Computed values

With DFT-PBEsol, we obtain for Ba₂WO₅ (space group Pnma) (+2% uniaxial strain along [001]) a computed smallest direct gap of 2.932 eV. Experiment gives unstrained Ba2WO5 (Pnma) a band gap of 3.9 eV (powder, UV-vis diffuse reflectance).

Calculations on half-Heusler TiPdGe (+0.75% biaxial strain in the (110) plane) with DFT-r2SCAN yield a cell volume per atom of 17.4 A^3/atom. In the lab, unstrained TiPdGe (P-62m) shows a volume of 15.52 Å³/atom (293 K, diffraction).

With DFT (LDA), we obtain for Be₂Zn₃CdSe₄Te₂ (space group P1) a computed bandgap energy of 1.25 eV.

With r²SCAN+rVV10, we obtain for HfZr3Pt2N2 (space group P3m1) (remark: doubtful: it includes the strain energy of another functional's geometry) an E_form of -1.39 eV atom⁻¹.